rhombohedral BiNaO6Ti2 (R3); DFT-PBEsol; D_calc: 6.052 g/cm3; mean nearest-neighbor separation: 1.970 Å; lattice parameter a: 5.449 Å; unit-cell parameter c: 13.56 Å; shortest Bi nearest-neighbor distance: 2.321 Å; vs experiment: Na0.5Bi0.5TiO3 (alloy, rhombohedral perovskite, R3c): density 6.01 g/cm³ (ceramic, X-ray density, powder XRD Rietveld)
tetragonal ordered Ge0.2Si0.8C (I-4m2), in the SnSi4C5 lattice; DFT-PBE; static relative permittivity: 11
monoclinic AlB3N4 (Pm), -2% uniaxial deformation along [100]; GFN1-xTB (tight binding); mean atomic volume: 8 A^3/atom
monoclinic ordered PdGe0.5Si0.5 (P21/m); PET-OMat-S (machine-learned potential); lowest zone-center optical phonon frequency (negative if imaginary): 83.81 cm-1
rhombohedral ordered Sc0.5Al0.5N (R-3m), ε_biax = +1.2% in the (10-10) plane; MACE-MPA-0 (machine-learned potential); mean atomic volume: 10 A^3/atom
SSeZr, two-dimensional (2D) nanosheet; DFT-PBEsol (remark: doubtful); ionisation energy: 5.8 eV
monoclinic AlGaInS6Sc (Cm); DFT-PBE; mean atomic volume: 21 A^3/atom
t-HfO2; MS2 (remark: doubtful: it includes the strain energy of another functional's geometry); ΔEf: -3.7 eV per atom; vs experiment: HfO2 (phase not stated): formation enthalpy -271.5 kcal/mol (298 K)
trigonal ClNZn2 (P3m1); PET-OMat-S (machine-learned potential); mean atomic volume: 18 A^3/atom
monoclinic AgCoCu4 (Cm); DFT (LDA); total magnetic moment per atom: 0.2 μB per atom
rhombohedral ordered Mg0.5Cd0.5Ge0.5Si0.5O3 (R3), ε_biax = -1.5% in the (0001) plane; DFT (r2SCAN); total energy per atom referenced to zero strain: 7.415 meV per atom; mean in-plane stress σ∥ (positive = tensile): -7.606 GPa
ScGaAl2N4 (Pm), +3% biaxial strain in the (010) plane; DFT (r2SCAN); lowest zone-center optical phonon frequency (negative if imaginary): 148.8 cm-1; one-third of the trace of the high-frequency dielectric tensor: 5.206; mean long-wavelength refractive index: 2.282
Te2W, two-dimensional (2D) nanosheet, +1.6% equibiaxial in-plane strain; DFT-PBE; total energy per atom referenced to zero strain: 5.536 meV per atom; mean in-plane stress (σxx + σyy)/2 (negative in compression): 1.577 N/m
orthorhombic BiO4V (Cmmm); DFT (r2SCAN) (remark: doubtful: so small a gap may close between the k-points); calculated bandgap energy: 0.1 eV
trigonal IIn4N (P3m1); rev-vdW-DF2; ΔEf: 0.0 eV per atom
GaAl2AsSb2 (Imm2), at 1.5 GPa; PET-OMat-S (machine-learned potential); lowest zone-center optical phonon frequency (negative if imaginary): 61.23 cm-1
PtSe4Zr, two-dimensional (2D) nanosheet; HSE03; ionisation energy: 5.5 eV
trigonal Si2Sr (P-3m1); DFT-PBEsol (remark: without LO-TO splitting); highest phonon wavenumber at q = 0 (without LO–TO splitting): 416 cm-1
GeHfO4 (Cmmm); SevenNet-l3i5+D3(BJ) (machine-learned potential); mean atomic volume: 11 A^3/atom; vs experiment: GeHfO4 (I41/a): volume 10.34 Å³/atom (diffraction)
cubic As2Ni (Fm-3m); DFT-PBE; ΔEf: -0.1 eV per atom
Ta3VO10 (Pm), -1.6% biaxial strain in the (001) plane; DFT-PBEsol; distance from Ta to its farthest first-shell neighbor: 2.270 Å; relative change in the (001) interplanar spacing: 1.257 %
hexagonal Ce3Cl3O6Ta (P63/m); DFT-PBEsol; mean atomic volume: 15 A^3/atom; vs experiment: volume 15.49 Å³/atom (diffraction)
WSeTe, sheet; DFT-PBE (remark: doubtful); ionisation energy: 4.6 eV
S6Sn2Zr, two-dimensional (2D) nanosheet; HSE06@PBE; calculated bandgap energy: 1.9 eV
GeS, two-dimensional (2D) nanosheet, +1% equibiaxial in-plane strain; DFT-PBEsol (remark: doubtful: it relaxed to a cell whose proportions differ from the given one's by over 8%); EA: 3.3 eV
cubic BN (F-43m); DFT-PBE; calculated minimum direct energy gap: 8.787 eV; vs experiment: BN (hexagonal (h-BN), P63/mmc): smallest direct gap 6.4 eV (film, 300 K, photocurrent spectroscopy)
Li4PCl (R-3m), -1.5% biaxial strain in the (0001) plane; DFT-PBEsol; calculated bandgap energy: 0.6 eV
tetragonal ordered SrHf0.5Ti0.5O3 (I4/m); DFT (r2SCAN) (remark: doubtful: it includes the strain energy of another functional's geometry); ΔEf: -3.6 eV per atom
tetragonal F6HgPb (P4/mmm); DFT-PBE; calculated bandgap energy: 0.0 eV
hexagonal Co3Ni (P-6m2); DFT (r2SCAN) (remark: doubtful: it includes the strain energy of another functional's geometry); ΔEf: 0.0 eV per atom
rock-salt TiC (Fm-3m), -1% uniaxial strain along [001]; DFT-PBEsol; DOS within ~0.2 eV of EF: 0.149 states/eV per atom; total energy per atom referenced to zero strain: 1.968 meV per atom; σ (uniaxial, tension positive): -5.384 GPa
14H-CSi, ε_biax = +3% in the (10-10) plane; GFN1-xTB (tight binding); mean atomic volume: 12 A^3/atom; vs experiment: unstrained CSi (P3m1): volume 10.35 Å³/atom (diffraction)